Simulation summary

Within PET-OMAD-S (machine-learned potential), TiIrCu (space group Cmcm) (remark: without LO-TO splitting) is found to have a highest Γ-point phonon frequency of 289 1/cm. Within GGA-PBEsol, orthorhombic Ga₂InNAs₂ (space group Imm2, No. 44) is found to have a bulk modulus B0 of 84 GPa. Within r²SCAN, tetragonal Ir₆NbTi (space group P4/mmm, No. 123) is found to have an intrinsic resistivity at 300 K of 11 uOhm cm. As measured, unstrained CrSiTe3 (R-3) has a saturation moment per atom of 0.572 μB (single crystal, 2 K, SQUID magnetometry). Within MS1, CrSiTe3 (space group R-3) (+1.6% uniaxial strain along [1-100]) is found to have a net magnetization of 0.6 μB/atom.